MS-B86bl predicts that Cu2Ga2Se3S (C2) has an electron band mass of 0.07 mₑ.

DFT-PBEsol gives Ta6AlGe (Pm-3) a lowest zone-center optical phonon frequency (negative if imaginary) of -47.46 cm^-1.

DFT-HSE06 gives La2PtSe (R-3m) (remark: doubtful) a ⟨v_F⟩ of 3.408 10⁵ m/s.

SevenNet-l3i5 (machine-learned potential) gives KAg2PSe4 (I-42m) an arithmetic mean of the Voigt and Reuss shear moduli of 7.90 GPa, an aggregate Young's modulus Y (VRH) of 21.58 GPa, a second-order elastic constant C11 of 45.29 GPa, a second-order elastic constant C12 of 32.57 GPa, a second-order elastic constant C13 of 22.79 GPa and a second-order elastic constant C33 of 23.65 GPa.

DFT-PBEsol gives SrPbS2 (P4/mmm) (remark: doubtful) an ε(0) of 84.2.

PET-MAD-S 1.6 (machine-learned potential) predicts that NaHf2N3 (P-3m1) (remark: without LO-TO splitting) has a highest-frequency Γ mode without LO–TO splitting of 628 cm^-1.

When BaSi2 (Pnma) is measured, the smallest direct gap is 1.39 eV (film, 500 nm, 295 K, direct absorption edge from photocurrent spectrum). HISS predicts that SrSi2-type BaSi2 (+2% (111) biaxial strain, out-of-plane dimension fixed) has a calculated minimum direct band gap of 0.518 eV, a strain energy of 9.311 meV atom⁻¹ and a direction-averaged in-plane stress σ_ip (positive for tension) of 2.833 GPa.

EAM (force field) gives face-centered cubic Ag ((110) plane strained biaxially by -0.75%) a strain energy of 1.072 meV atom⁻¹ and a direction-averaged in-plane stress σ_ip (positive for tension) of -1.347 GPa.

DFT-PBEsol predicts that TiCrNiAl (F-43m) (uniaxially strained by -1.2% along [001]) has a magnetization M of 0.27 μB/atom.

BLYP predicts that Co2AlGe2 (P-3m1) has a formation enthalpy of -0.18 eV per atom.

OFR2 predicts that AuSn (I4/mmm) has an average DOS within approximately ±0.4 eV of the Fermi level of 0.449 states/eV per atom.

DFT (LDA) gives anti-CdI2-type Ti2O (P-3m1) a lowest zone-center optical phonon frequency (negative if imaginary) of 164.6 cm^-1.